First-principles data

Compound; Symmetry; System; Functional; Remark; Result; measured
monoclinic GeSi3C3Sn; Cm; -; r2SCAN+SOC; doubtful: the gap is so narrow that the bands may be inverted; hole mass (harmonic mean over directions) 0.309 m_e; -
hexagonal SrMgZn4; P6/mmm; -; MS1; -; formation energy -0.25 eV/atom; -
orthorhombic ScGa2AlN4; Pmm2; +3% uniaxial deformation along [100]; DFT (PBEsol); -; "energy relative to the unstrained cell 7.471 meV/atom; uniaxial stress, positive in tension 6.669 GPa"; -
tetragonal BeAg2TiO4; I-42m; -; r2SCAN meta-GGA; -; "density 5.815 g/cm³; mean distance to the nearest neighbour 1.853 Å; lattice constant a 4.186 Å; lattice constant c 10.97 Å; mean distance from the O site to its 4 nearest neighbours 2.046 Å"; -
monoclinic PbB2Se3S; C2; -; r2SCAN meta-GGA; -; "mean electronic relative permittivity 8.166; long-wavelength refractive index (mean over directions) 2.858"; -
V3Ru; Pm-3n; -; DFT (PBEsol); -; "Poisson's ratio (Hill average) 0.328; longitudinal speed of sound in a polycrystal 6.786 km/s; transverse speed of sound in a polycrystal 3.436 km/s; elastic Debye temperature 486.2 K"; -
tetragonal SrLa2Te2F4; I4/mmm; -; HSE06 hybrid DFT; -; volume 21.1 Å³/atom; -
cubic PtAl3; Pm-3m; -; DFT-LDA; -; "density of states within about 0.2 eV of the Fermi level 0.433 states/eV per atom; mean Fermi velocity 6.898 10⁵ m/s"; -
tetragonal Cd4SnSb; P4/mmm; -; vdW-DF2; -; formation energy 0.04 eV/atom; -
tetragonal Ti4Pt4SnSi3; I-42m; -; PET-OMAD-S (machine-learned potential); -; bulk modulus 162 GPa; -
trigonal SrCa2S3; P-3m1; -; MACE-MPA-0+D3(BJ) (machine-learned potential); -; bulk modulus 59 GPa; -
orthorhombic YIn2GaN4; Pmm2; -; DFT (PBEsol); doubtful; "mean electronic relative permittivity 7.660; long-wavelength refractive index (mean over directions) 2.768"; -
rhombohedral Li2Cd2PBi; R3m; -; HSE06 hybrid DFT; -; computed band gap 0.00 eV; -
tetragonal TaNbPd; P4/nmm; -; DFT (PBEsol); -; "density of states within about 0.2 eV of the Fermi level 0.766 states/eV per atom; shear modulus (Hill average) 68.19 GPa; Young's modulus (Hill average) 184.5 GPa; elastic constant C11 282.3 GPa; elastic constant C12 188.2 GPa; elastic constant C13 158.7 GPa"; -
Sr2FeWO6; Fm-3m; -; v2-sregTM; doubtful: the run may have ended in a false, metastable or unconverged electronic or spin state; "density of states within about 0.2 eV of the Fermi level 0.615 states/eV per atom; spin polarisation near the Fermi level -32.37 %; largest spin moment on one atom 1.713 μB"; Sr2FeWO6 (P21/c): ordered moment = 3.86 μB (for Fe, 10 K, neutron powder diffraction)
orthorhombic V3MoSi2Ge2; Pmm2; -; DFT (PBEsol); without LO-TO splitting; highest zone-center phonon frequency 409 cm-1; -
orthorhombic WHfO4; Imm2; at the lattice parameters of WTiO4; DFT (PBEsol); -; lowest optical phonon at the zone centre (negative if imaginary) -122.4 cm⁻¹; -
tetragonal CsZn4P2As; P4/mmm; -; DFT (PBEsol); doubtful: the gap is so narrow that the bands may be crossed or inverted; computed band gap 0.10 eV; -
CdY2ScN; P4/mmm; on the lattice of MgY2ScN; optB88-vdW; -; density of states within about 0.2 eV of the Fermi level 0.747 states/eV per atom; -
orthorhombic tin monoselenide; Cmc21; -; rev-vdW-DF2; -; formation energy -0.47 eV/atom; SnSe (Pnma): formation enthalpy = -21.7 kcal/mol (298 K, hot-zone calorimetry)
orthorhombic CaIrRh; Imma; at the lattice parameters of SrIrRh; DFT (PBEsol); -; computed band gap 0.00 eV; -
Ta2NbWSe6; R3; -; PET-OMAD-S (machine-learned potential); -; volume 19.5 Å³/atom; -
trigonal InGa5As6; P3m1; -; DFT (PBEsol); without LO-TO splitting; highest zone-center phonon frequency 270 cm-1; -
Ba2BeN2; I4/mmm; +1.5% uniaxial strain along [100]; PBEsol+D3(BJ); without LO-TO splitting; highest zone-center phonon frequency 1207 cm-1; -